First-principles data

- Al₇P₂As₂Sb₃ (No. 8), Se_{As} (site 1 of 2), substituted fraction x = 1/6: DFT (PBEsol) lattice constant a 7.164 Å, lattice constant b 4.129 Å, lattice constant c 23.61 Å, mean distance from the doped site to its 4 nearest neighbours 2.580 Å, change in volume per atom 0.157 %
- Cd₃S₂Se (No. 139): DFT (r2SCAN) lattice constant a 3.923 Å, lattice constant c 16.59 Å
- Li₂Sn₅ (No. 127), Au_{Li}, substituted fraction x = 1/8: DFT (PBEsol) lattice constant a 10.25 Å, lattice constant c 3.087 Å, mean distance from the doped site to its 12 nearest neighbours 3.112 Å, change in volume per atom 0.866 %
- KBi₂ (No. 141), Sr_{K}, 6.25% Sr-doped, under +3.6% (001) epitaxial strain: DFT (PBEsol) lattice constant a 6.922 Å
- PbSi₃Ge₄ (No. 115): DFT (PBEsol) lattice constant a 4.036 Å, lattice constant c 11.56 Å
- Ca₄In₂N (No. 141): DFT (PBEsol) lattice constant a 4.858 Å, lattice constant c 28.66 Å; vs experiment: a = 4.911, c = 29.077 Å (powder diffraction)
- NbSnTe4 (P2/m), Bi substituting for Sn, 1 in 4: PBE+D3(BJ) lattice constant a 6.215 Å, lattice constant b 3.784 Å, lattice constant c 7.451 Å, mean distance from the doped site to its 6 nearest neighbours 3.069 Å, change in volume per atom 0.896 %
- ordered Sc₀.₆In₀.₂Al₀.₂N (No. 160), O_{N} (site 5 of 5), dopant: O, 6.67%: DFT (PBEsol) lattice constant a 3.133 Å, lattice constant c 38.46 Å, mean distance from the doped site to its 6 nearest neighbours 2.281 Å, change in volume per atom -0.065 %
- tetragonal BaTiO₃: DFT (PBEsol) lattice constant a 3.968 Å, lattice constant c 4.069 Å; vs experiment: a = 3.994, c = 4.038 Å (tetragonal perovskite, 298 K)
- TaNbO₅ (No. 26), N_{O} (site 1 of 5), dopant: N, 10%: DFT (PBE) lattice constant a 3.618 Å, lattice constant b 12.04 Å, lattice constant c 5.792 Å, mean distance from the doped site to its 2 nearest neighbours 2.006 Å, change in volume per atom 1.433 %
- HfTiAg (No. 107): DFT (PBEsol) lattice constant a 3.070 Å, lattice constant c 11.58 Å, density 10.17 g/cm³, mean distance to the nearest neighbour 2.846 Å, shortest distance between two atoms 2.822 Å
- V₁₃Ni₃ (No. 123): DFT (PBEsol) lattice constant a 5.784 Å, lattice constant c 5.915 Å
- ordered In₀.₂Ga₀.₆Al₀.₂N (No. 8): DFT (PBE) lattice constant a 10.84 Å, lattice constant b 3.256 Å, lattice constant c 8.006 Å
- In2Ga3AlN6 (P3m1), Cd substituting for Ga (site 2 of 3), 8.33% Cd: DFT (PBEsol) lattice constant a 3.291 Å, lattice constant c 16.26 Å, mean distance from the doped site to its 4 nearest neighbours 2.180 Å, change in volume per atom 1.376 %
- GdCo3B2 (P6/mmm): DFT (LDA) lattice constant a 4.934 Å, lattice constant c 2.930 Å; vs experiment: a = 5.059 Å (298 K)
- FeS (No. 62): DFT (PBE) lattice constant a 5.197 Å, lattice constant b 3.332 Å, lattice constant c 5.578 Å, density 6.045 g/cm³, mean distance to the nearest neighbour 2.234 Å, shortest distance between two atoms 2.234 Å; vs experiment: FeS (phase not stated): density = 4740 kg/m³ (293 K)
- ordered In₀.₅AlGa₀.₅O₃ (No. 146): DFT (r2SCAN) lattice constant a 5.008 Å, lattice constant c 13.33 Å
- TiNbAlC (P-3m1): DFT (r2SCAN) lattice constant a 3.078 Å, lattice constant c 13.86 Å
- HfZrTiN3 (Imm2): DFT (PBE) lattice constant a 3.169 Å, lattice constant b 4.487 Å, lattice constant c 9.497 Å, density 8.845 g/cm³, mean distance to the nearest neighbour 2.212 Å, shortest distance between two atoms 2.203 Å
- NbW₃Se₂S₂Te₄ (No. 6), I_{Te} (site 2 of 4), dopant: I, 25%: PBE+D3(BJ) lattice constant a 5.859 Å, lattice constant b 3.389 Å, lattice constant c 13.04 Å, mean distance from the doped site to its 3 nearest neighbours 2.779 Å, change in volume per atom -0.771 %
- YNi4B (P6/mmm), Sc substituting for Y (18-fold site), 25% Sc: DFT (PBEsol) lattice constant a 4.882 Å, lattice constant c 6.864 Å, mean distance from the doped site to its 18 nearest neighbours 2.818 Å, change in volume per atom -1.408 %
- SnPtS₂Se₂ (No. 12): PBE+D3(BJ) lattice constant a 12.89 Å, lattice constant b 3.685 Å, lattice constant c 6.386 Å, density 6.590 g/cm³, mean distance to the nearest neighbour 2.485 Å, β of the conventional cell 117.1 °
- SnGe₅ (No. 12): DFT (PBE) lattice constant a 13.86 Å, lattice constant b 4.188 Å, lattice constant c 11.82 Å, density 5.155 g/cm³, mean distance to the nearest neighbour 2.523 Å, β of the conventional cell 115.2 °
- ordered CuIn₀.₅Ga₀.₅O₂ (No. 51): DFT (r2SCAN) lattice constant a 11.48 Å, lattice constant b 3.129 Å, lattice constant c 5.466 Å
- ordered GaSe₀.₆₂₅S₀.₃₇₅ (No. 156), Te_{S} (site 3 of 3), substituted fraction x = 1/9: r2SCAN+D3(BJ) lattice constant a 3.709 Å, lattice constant c 32.03 Å, mean distance from the doped site to its 3 nearest neighbours 2.628 Å, change in volume per atom 1.788 %
- MgSnCS (No. 160): DFT (PBEsol) lattice constant a 3.784 Å, lattice constant c 19.48 Å, density 3.859 g/cm³, mean distance to the nearest neighbour 2.212 Å, shortest distance between two atoms 2.007 Å
- ordered AlP₀.₂₅As₀.₇₅ (No. 38), C_{As} (site 2 of 2), dopant: C, 5.56%: DFT (PBEsol) lattice constant a 3.939 Å, lattice constant b 7.857 Å, lattice constant c 11.17 Å, mean distance from the doped site to its 4 nearest neighbours 1.992 Å, change in volume per atom -2.747 %
- ZrSnS₄ (No. 10), As_{S} (next to 1 Sn and 2 Zr), substituted fraction x = 1/16: PBE+D3(BJ) lattice constant a 5.637 Å, lattice constant b 3.646 Å, lattice constant c 6.475 Å, mean distance from the doped site to its 3 nearest neighbours 2.843 Å, change in volume per atom -0.544 %
- AgP₂BiS₆, 2D sheet: DFT (PBE) lattice constant a 6.462 Å, height between the outermost atoms 3.444 Å
- ordered WS₀.₅Se₁.₅ (No. 156), As_{Se} (site 2 of 3), substituted fraction x = 1/12: rev-vdW-DF2 lattice constant a 3.281 Å, lattice constant c 12.74 Å, mean distance from the doped site to its 3 nearest neighbours 2.562 Å, change in volume per atom -0.652 %
- WMo₂TaN₄ (No. 187), Sn_{Mo}, substituted fraction x = 1/8: DFT (r2SCAN) lattice constant a 2.876 Å, lattice constant c 11.71 Å, mean distance from the doped site to its 6 nearest neighbours 2.394 Å, change in volume per atom 2.371 %
- MgAl2TiO6 (P-3m1), Cu substituting for Mg, 1 in 4: DFT (PBEsol) lattice constant a 3.000 Å, lattice constant c 13.70 Å, mean distance from the doped site to its 6 nearest neighbours 2.051 Å, change in volume per atom -2.045 %